Calculated properties

[DFT-r2SCAN] trigonal SnInGeTe [#164]: magnetization M = 0.00 μ_B/atom
[HSEsol] Cu2HgSiS4 [I-42m]: magnetization M = 0.00 μ_B/atom
[DFT-r2SCAN] hexagonal Mn3Ge: magnetization M = 0.66 μ_B/atom; vs experimental value: Mn3Ge (D0_22, I4/mmm): saturation moment per atom = 0.23 μB (298 K, composition Mn3.4Ge)
[DFT-r2SCAN] hexagonal Mg-Au-In compound MgAuIn [#189]: magnetization M = 0.00 μ_B/atom
[r2SCAN+rVV10] monoclinic ThGeF8 [#6]: magnetization M = 0.00 μ_B/atom
[DFT-r2SCAN] orthorhombic RhLiSiO4 [#74]: magnetization M = 0.00 μ_B/atom
[r2SCAN+rVV10] orthorhombic rubidium bismuth cadmium telluride RbBiCdTe3 [#63]: magnetization M = 0.00 μ_B/atom
[DFT-r2SCAN] orthorhombic Ca-Ga compound CaGa2 [#74]: magnetization M = 0.00 μ_B/atom
[DFT-PBE] hexagonal Li-Ce-Mg compound LiCeMg [#194]: magnetization M = 0.00 μ_B/atom
[DFT-PBE] NaZnZr2F11 [C2/m]: magnetization M = 0.00 μ_B/atom
[DFT-r2SCAN] rhombohedral lithium titanium oxide LiTi2O2 [#166]: magnetization M = 0.00 μ_B/atom
[DFT-r2SCAN] rhombohedral lithium orthoborate [#161]: magnetization M = 0.00 μ_B/atom
[r2SCAN+D3] enargite-type copper thiophosphate: magnetization M = 0.00 μ_B/atom
[DFT-r2SCAN] cubic sodium barium neptunium oxide NaBa2NpO6 [#225]: magnetization M = 0.00 μ_B/atom
[DFT-r2SCAN] monoclinic TaAsO4 [#9]: magnetization M = 0.00 μ_B/atom
[r2SCAN+D4] Zr3Te4F4 [P3m1]: magnetization M = 0.00 μ_B/atom
[DFT-HSE06] hexagonal antiperovskite Ba3SbN [#194]: magnetization M = 0.00 μ_B/atom
[r2SCAN+rVV10] triclinic silver lead oxide Ag2Pb2O3 [#2]: magnetization M = 0.00 μ_B/atom
[DFT-PBE] tetragonal spinel V2CdO4: magnetization M = 0.00 μ_B/atom
[DFT-r2SCAN] orthorhombic sodium neptunium oxide Na3NpO4 [#69]: magnetization M = 0.00 μ_B/atom
[HSE06+D3] monoclinic niobium oxide dibromide [#5]: magnetization M = 0.00 μ_B/atom
[DFT-r2SCAN] cubic Cs2SbI6 [#225]: magnetization M = 0.00 μ_B/atom
[r2SCAN+rVV10] monoclinic sodium calcium tin selenide Na2CaSnSe4 [#10]: magnetization M = 0.00 μ_B/atom
[DFT-r2SCAN] trigonal iron telluride Fe3Te [#164] (remark: the magnetic order is undecided): magnetization M = 0.00 μ_B/atom
[DFT-r2SCAN] GdU2O6F [Aem2] (remark: the magnetic order is undecided): magnetization M = 0.90 μ_B/atom
[DFT-PBEsol] orthorhombic CuNi2C3N3 [#36]: magnetization M = 0.22 μ_B/atom
[r2SCAN+U] rhombohedral cadmium nickel cobalt oxide CdNiCo3O8 [#166] (remark: the magnetic order is undecided): magnetization M = 0.08 μ_B/atom
[r2SCAN+rVV10] trigonal V2Nb4K2Rb2O17 [#164]: magnetization M = 0.00 μ_B/atom
[DFT-r2SCAN] tetragonal barium hafnium sulfide Ba4Hf3S10 [#139]: magnetization M = 0.00 μ_B/atom
[DFT-r2SCAN] rhombohedral sodium tungsten fluoride NaWF7 [#146]: magnetization M = 0.00 μ_B/atom
[DFT-r2SCAN] orthorhombic lanthanum manganese silicide LaMnSi2 [#63]: magnetization M = 0.00 μ_B/atom; vs experimental value: net moment = 0.45 μB/atom (extrapolated to infinite field, at 4.2 K, by magnetic measurements, on a polycrystal)
[DFT-r2SCAN] SmRuSi [P4/nmm] (remark: 4f moments left out): magnetization M = 0.00 μ_B/atom; vs experimental value: saturation moment per atom = 0.05 μB (magnetization)